formula	symmetry	method	remark	result	measured
pyrite-type CdS<sub>2</sub>	-	HSE06 hybrid DFT	-	calculated smallest direct band-gap energy E<sub>g</sub>,dir 2.50 eV; calculated E<sub>gap</sub> with SO coupling 2.21 eV	-
beta-Zr<sub>2</sub>O(PO<sub>4</sub>)<sub>2</sub>	-	HSE06 hybrid DFT	-	calculated smallest direct band-gap energy E<sub>g</sub>,dir 6.16 eV	-
orthorhombic In<sub>5</sub>As<sub>3</sub>Se<sub>3</sub>	Pmm2	HSEsol	-	calculated smallest direct band-gap energy E<sub>g</sub>,dir 0.85 eV; mass per unit volume 5.45 g/cm^3; energy relative to competing phases 14 meV atom⁻¹	-
monoclinic Y<sub>2</sub>ZnO<sub>4</sub>	C2/m	HSE06 hybrid DFT	-	calculated smallest direct band-gap energy E<sub>g</sub>,dir 4.63 eV; calculated E<sub>gap</sub> with SO coupling 4.63 eV	-
cubic ordered Mg<sub>0.75</sub>Hg<sub>0.25</sub>Te	P-43m	HSE06 hybrid DFT	-	calculated smallest direct band-gap energy E<sub>g</sub>,dir 1.97 eV; calculated E<sub>gap</sub> with SO coupling 1.68 eV; mass per unit volume 4.77 g/cm^3; energy relative to competing phases 8 meV atom⁻¹	-
cubic Ag<sub>3</sub>Ge<sub>5</sub>P<sub>6</sub>	I-43m	HSE06 hybrid DFT	-	calculated smallest direct band-gap energy E<sub>g</sub>,dir 0.97 eV	band gap = 0.76 eV (single crystal, p-type)
Ca2Bi2Se5	P-3m1	HSE06 hybrid DFT	-	calculated smallest direct band-gap energy E<sub>g</sub>,dir 1.86 eV; mass per unit volume 5.64 g/cm^3; energy relative to competing phases 13 meV atom⁻¹	-
tetragonal Tl<sub>2</sub>HgSnSe<sub>4</sub>	I-42m	HSE06 hybrid DFT	-	calculated smallest direct band-gap energy E<sub>g</sub>,dir 1.30 eV; mass per unit volume 7.39 g/cm^3; energy relative to competing phases 0 meV atom⁻¹	band gap = 1.26 eV, density = 7.7871 g/cm³ (tetragonal, X-ray density)
tetragonal La<sub>2</sub>InO<sub>2</sub>	I4/mmm	HSE06 hybrid DFT	-	calculated smallest direct band-gap energy E<sub>g</sub>,dir 0.18 eV	-
cubic ordered Hg<sub>0.25</sub>Zn<sub>0.75</sub>Te	P-43m	HSE06 hybrid DFT	-	calculated smallest direct band-gap energy E<sub>g</sub>,dir 1.60 eV; calculated E<sub>gap</sub> with SO coupling 1.29 eV	-
Ba3Mn2O8	R-3m	HSE06 hybrid DFT	-	calculated smallest direct band-gap energy E<sub>g</sub>,dir 3.68 eV; calculated E<sub>gap</sub> with SO coupling 3.64 eV	-
KNa2Bi	Fm-3m	HSE06 hybrid DFT	-	calculated smallest direct band-gap energy E<sub>g</sub>,dir 0.46 eV; calculated E<sub>gap</sub> with SO coupling 0.00 eV	-
monoclinic Cs<sub>2</sub>HgIBr<sub>3</sub>	P2<sub>1</sub>/m	HSEsol	-	calculated smallest direct band-gap energy E<sub>g</sub>,dir 3.54 eV; calculated E<sub>gap</sub> with SO coupling 3.34 eV; mass per unit volume 4.63 g/cm^3; energy relative to competing phases 4 meV atom⁻¹	-
monoclinic Ba<sub>3</sub>MoO<sub>6</sub>	P2<sub>1</sub>/c	HSE06 hybrid DFT	-	calculated smallest direct band-gap energy E<sub>g</sub>,dir 3.65 eV	-
tetragonal Cu<sub>2</sub>BeSnTe<sub>4</sub>	I-4	HSE06 hybrid DFT	-	calculated smallest direct band-gap energy E<sub>g</sub>,dir 0.99 eV	-
cubic Nd<sub>2</sub>Pt<sub>2</sub>O<sub>7</sub>	Fd-3m	HSE06 hybrid DFT	4f levels left out	calculated smallest direct band-gap energy E<sub>g</sub>,dir 3.17 eV; calculated E<sub>gap</sub> with SO coupling 2.63 eV	-